Calculated properties

We ran MACE-MPA-0 (machine-learned potential) on 3C-SiC (space group F-43m) (-2.4% uniaxial strain along [110], other dimensions held) and found that its energy relative to the unstrained cell is 9.245 meV/atom and its uniaxial stress, positive in tension is -11.89 GPa.
When Hf₂VCN₂ (space group P3m1, no. 156) is calculated with PET-MAD-S 1.6 (machine-learned potential), the formation energy is -1.48 eV per atom.
We ran PET-OMAD-S (machine-learned potential) on InBAs2 (space group P-4m2) and found that its volume is 20.1 Å³ per atom.
We ran PBE+D3 on rocksalt LaS (under an applied pressure of 2 GPa) and found that its density of states within about 0.2 eV of the Fermi level is 0.542 states/eV per atom, its mean Fermi velocity is 7.269 10⁵ m/s, its Drude plasma energy (mean over directions) is 5.920 eV and its resistivity times mean free path, ρλ (mean over directions) is 10.89 10⁻¹⁶ Ω m².
When ilmenite-type MgSiO₃ is calculated with HSEsol, the theoretical band gap is 7.92 eV. As measured, MgSiO3 (enstatite, Pbca) has a band gap of 8.8 eV (300 K, normal-incidence specular reflectance).
We ran LDA (VWN) on loellingite FeAs₂ and found that its theoretical smallest direct gap is 0.449 eV.
We ran PBEsol on zincblende GaP ((001) plane strained biaxially by +1.6%, remaining dimensions unchanged) and found that its hole mass (harmonic mean over directions) is 0.190 m_e, its energy relative to the unstrained cell is 5.557 meV/atom and its mean in-plane stress, positive in tension is 2.852 GPa. In the lab, unstrained GaP (F-43m) shows a hole mass of 0.5 m_e (298 K).
We ran PBEsol on SrAl2Ge2 (space group P-3m1) (remark: doubtful) and found that its resistivity from phonons at 300 K (in the basal plane) is 53.97 μΩ cm, its resistivity from phonons at 300 K (along c) is 160.8 μΩ cm, its electron-phonon coupling constant λ is 0.193 and its electrons' mean free path at 300 K is 13.73 nm.
We ran r2SCAN+SOC on WSi₂C₃ (space group P3m1, no. 156) and found that its volume is 11.2 Å³ per atom.
When AlB₂N₂P (space group I4̄m2, no. 119) (-3.6% [100] uniaxial strain) is calculated with HSE06@PBE, the theoretical smallest direct gap is 1.728 eV.
We ran MEAM (force field) on wurtzite AlN (space group P6₃mc, no. 186) (ε_biax = -1.5% in the (0001) plane) and found that its energy relative to the unstrained cell is 5.451 meV/atom and its mean in-plane stress, positive in tension is -5.719 GPa.
We ran PET-OMAD-S (machine-learned potential) on Mg₃ZnS₄ (space group P4̄3m, no. 215) and found that its shear modulus (Hill average) is 19.65 GPa, its Young's modulus (Hill average) is 53.17 GPa, its highest zone-centre vibration of the computed cell is 337.6 cm⁻¹, its energy of mixing from ZnS and MgS in the F-43m structure is 10.22 meV/atom, its Poisson's ratio (Hill average) is 0.353 and its longitudinal speed of sound in a polycrystal is 5.824 km/s.
We ran LDA on Heusler ScPd₂Al and found that its volume is 15.2 Å³ per atom.
When zinc-blende CdS (space group F-43m) (-1.5% biaxial strain in the (111) plane) is calculated with PBE, the mean electron effective mass is 0.12 electron masses. As measured, unstrained CdS (P63mc) has an electron mass of 0.2 m_e (at Γ).
When wurtzite ZnS (space group P6₃mc, no. 186) is calculated with HSE06, the theoretical smallest direct gap is 3.538 eV. As measured, it has a band gap of 3.87 eV.
When NaTaN₂ (space group R3̄m, no. 166) (ε_biax = -2.4% in the (112̄0) plane) is calculated with rev-vdW-DF2, the mean electron effective mass is 0.59 electron masses.
We ran PBEsol on Li₂PdSb (space group F4̄3m, no. 216) and found that its bulk modulus is 76 GPa.
When Zn2SeTe (space group P-4m2) is calculated with PBEsol, the elastic constant C33 is 78.63 GPa, the elastic constant C44 is 34.58 GPa, the Poisson's ratio (Hill average) is 0.304, the longitudinal speed of sound in a polycrystal is 4.061 km/s, the transverse speed of sound in a polycrystal is 2.154 km/s and the elastic Debye temperature is 244.9 K.
When InGa₂AlAs₄ (space group P4̄m2, no. 115) (constrained to the InGa₂AlP₄ lattice) is calculated with PBE+D4 (remark: doubtful), the mean electron effective mass is 0.10 electron masses.
When Li₄Br₃Cl (space group Pm3̄m, no. 221) is calculated with PBEsol, the density is 3.317 g/cm³, the mean distance to the nearest neighbour is 2.666 Å, the lattice constant a is 5.333 Å, the mean distance from Cl to its 6 nearest neighbours is 2.666 Å and the mean distance from Br to its 6 nearest neighbours is 2.666 Å.
We ran PBEsol on Ta₂Si (space group I4/mcm, no. 140) (under an applied pressure of 16 GPa) and found that its resistivity at 300 K is 31.8 μΩ cm. Measurements on Ta2Si (I4/mcm) at ambient pressure find a resistivity of 124 μΩ cm (293 K).
We ran WC on inverse perovskite Ti₃InC and found that its density of states within about 0.2 eV of the Fermi level is 0.678 states/eV per atom.
We ran PET-OMAD-S (machine-learned potential) on Si₂GeSn (space group Pmm2, no. 25) (ε_biax = +0.75% in the (001) plane) and found that its volume is 24.0 Å³ per atom.
When Hg3PbF8 (space group Pm-3m) is calculated with PBEsol, the bulk modulus is 96 GPa.
We ran GFN1-xTB (tight binding) on cubic AlP ((110) plane strained biaxially by +1.6%, remaining dimensions unchanged) (remark: without LO-TO splitting) and found that its highest zone-center phonon frequency is 353 cm⁻¹. As measured, unstrained AlP (F-43m) has a zone-centre TO phonon of 54.6 meV (300 K).
When InTe (space group Fm-3m) (-1% biaxial strain in the (111) plane) is calculated with PBEsol, the resistivity from phonons at 300 K (in the basal plane) is 17.61 μΩ cm, the resistivity from phonons at 300 K (along c) is 16.82 μΩ cm, the electron-phonon coupling constant λ is 0.619 and the electrons' mean free path at 300 K is 6.878 nm. Experiment gives unstrained InTe (cubic rocksalt, Fm-3m) an electron–phonon coupling constant of 0.63 (by McMillan's formula, specific heat with McMillan formula).
When half-Heusler LuPdSb (space group F-43m) is calculated with PBEsol, the volume is 22.2 Å³ per atom.
We ran PBEsol on SnSiO₄ (space group I4₁md, no. 109) (remark: doubtful: the cell and its end members may not have kept one structure) and found that its energy of mixing from SnO2 and SiO2 in the P42/mnm structure is 129.2 meV/atom.
When ZrNb2C (space group P63/mmc) (on the lattice of TiNb2C) is calculated with PBEsol, the theoretical band gap is 0.00 eV.
When CsCl-type MgTl is calculated with LDA, the volume is 22.7 Å³ per atom. Measurements on MgTl (Pm-3m) find a volume of 23.88 Å³/atom (diffraction).
When Li₂CaGeO₄ (space group I4̄2m, no. 121) (ε_biax = +3% in the (001) plane) is calculated with PBEsol+D3, the volume is 11.0 Å³ per atom. In experiments on unstrained Li2CaGeO4 (I-42m), the volume is 10.89 Å³/atom (diffraction).
We ran LDA on nickeline (NiAs) (space group P6₃/mmc, no. 194) (under an applied pressure of 4 GPa) and found that its density of states within about 0.2 eV of the Fermi level is 0.514 states/eV per atom and its mean Fermi velocity is 6.064 10⁵ m/s.